DFT results

Calculations on tantalum diboride (P63/mmc) with rev-vdW-DF2 yield a calculated band gap of 0.00 eV. As measured, TaB2 (phase not stated) has a band gap of 0 eV (metallic, no gap).

With PBEsol, we obtain for vacancy-ordered double perovskite rubidium hexachlorostannate a calculated band gap of 2.44 eV. In experiments on Rb2SnCl6 (Fm-3m), the optical gap is 4.42 eV (powder, diffuse reflectance).

Calculations on GaAlB2As4 (Pmm2) with LDA yield a calculated band gap of 0.00 eV.

Calculations on MgSnO2 (P4mm) (at 4 GPa) with PBEsol+D3 yield a calculated band gap of 1.28 eV.